{"compound": "UKO₃", "space_group": "Pm-3m", "measured": "ordered moment = 0.2 μB (for U, low-temperature neutron powder diffraction)", "method": "PBEsol+SOC", "max. atomic spin moment ms [Bohr magnetons]": 0.816, "maximum on-site orbital magnetic moment (absolute value) [Bohr magnetons]": 0.911}
{"compound": "MoRbBr₆", "space_group": "R-3m", "method": "HSEsol", "max. atomic spin moment ms [Bohr magnetons]": 0.923}